Simulation summary

## Ge2IrMn2Sc3Sn (Amm2, #38)
N12 results
cell volume per atom: 16.6 Å³ per atom

## P3Sr (C2/m, #12)
LDA results
cell volume per atom: 20.7 Å³ per atom

## CdGeNa2O4 (I-4, #82)
MACE-MPA-0 (machine-learned potential) results
cell volume per atom: 15.2 Å³ per atom

## MnO6PbTe (P312, #149)
PBEsol results
remark: not the ground state
cell volume per atom: 13.5 Å³ per atom

## NbTiV (P4/nmm, #129)
r2SCAN results
cell volume per atom: 16.2 Å³ per atom

## Co6Fe6MnNi (Amm2, #38)
MACE-MPA-0 (machine-learned potential) results
cell volume per atom: 11.6 Å³ per atom

## As2S2Sb4Se (C2/m, #12)
r2SCAN results
remark: doubtful: it relaxed to a cell whose proportions differ from the given one's by over 8%
cell volume per atom: 28.0 Å³ per atom

## KTe (P6_3/mmc, #194)
r2SCAN results
cell volume per atom: 42.1 Å³ per atom
experiment: volume = 42.70 Å³/atom (diffraction)

## CSi4 (I4_1/amd, #141)
LDA results
cell volume per atom: 15.2 Å³ per atom

## N8Si5Sn (Pm, #6)
MS2 results
cell volume per atom: 11.2 Å³ per atom

## Ni4Si2Zr3 (P-62m, #189)
PET-OMat-S (machine-learned potential) results
cell volume per atom: 14.9 Å³ per atom

## AlAs2GaNi10 (I4/mmm, #139)
r2SCAN results
cell volume per atom: 11.9 Å³ per atom

## Sb2SeTe2 (P2_1/m, #11)
rVV10 results
cell volume per atom: 32.4 Å³ per atom
experiment: Sb2SeTe2 (R-3m): volume = 30.32 Å³/atom (302 K, diffraction)

## S2Se2SnZr (Cm, #8)
r²SCAN+D3(BJ) results
cell volume per atom: 24.7 Å³ per atom

## AgGaTe2 (P21/c)
r2SCAN results
cell volume per atom: 30.0 Å³ per atom
experiment: AgGaTe2 (I-42d): volume = 29.51 Å³/atom (diffraction)

## C2Mn5Pt (Immm, #71)
MACE-MPA-0 (machine-learned potential) results
cell volume per atom: 10.2 Å³ per atom

## C3NP2RhSr3 (Pm, #6)
PET-OMat-S (machine-learned potential) results
cell volume per atom: 21.9 Å³ per atom

## RuZr5 (C2/m, #12)
PBEsol results
cell volume per atom: 20.3 Å³ per atom

## Se3TeZr2 (Cm, #8)
MACE-MPA-0 (machine-learned potential) results
cell volume per atom: 22.8 Å³ per atom

## Ge3S4Se2SnTe2 (Cm, #8)
r²SCAN+D3(BJ) results
cell volume per atom: 24.7 Å³ per atom

## Cr4NbTa (I-4m2, #119)
PBEsol results
cell volume per atom: 13.5 Å³ per atom

## Nb4C5 (I4/m)
PET-OMat-S (machine-learned potential) results
cell volume per atom: 12.3 Å³ per atom

## Bi2Li3Nd (P-3m1, #164)
PET-OMat-S (machine-learned potential) results
cell volume per atom: 23.9 Å³ per atom
experiment: volume = 23.26 Å³/atom (200 K, diffraction)

## Cd5S4Te (I-4m2, #119)
r²SCAN+rVV10 results
cell volume per atom: 26.8 Å³ per atom

## BeSSe3Zn3 (R3m, #160)
PBEsol results
cell volume per atom: 20.1 Å³ per atom

## Sr2Cu (I4/mmm)
r²SCAN+D3(BJ) results
cell volume per atom: 34.1 Å³ per atom

## AlAs3Ga3Sb (Cm, #8)
MACE-MPA-0 (machine-learned potential) results
cell volume per atom: 25.1 Å³ per atom

## Al3OS2Y9 (P-3m1, #164)
PBEsol results
cell volume per atom: 24.1 Å³ per atom

## Ti4P5 (I4/m)
MS-B86bl results
cell volume per atom: 16.8 Å³ per atom

## Ge2Lu2O7 (C2/m, #12)
PBEsol results
cell volume per atom: 13.6 Å³ per atom
experiment: Ge2Lu2O7 (P41212): volume = 12.57 Å³/atom (diffraction)

## Zn3Se2Te (F222)
PBEsol results
cell volume per atom: 24.2 Å³ per atom

## Pb5S6Sn (C2/m, #12)
PBEsol results
cell volume per atom: 25.4 Å³ per atom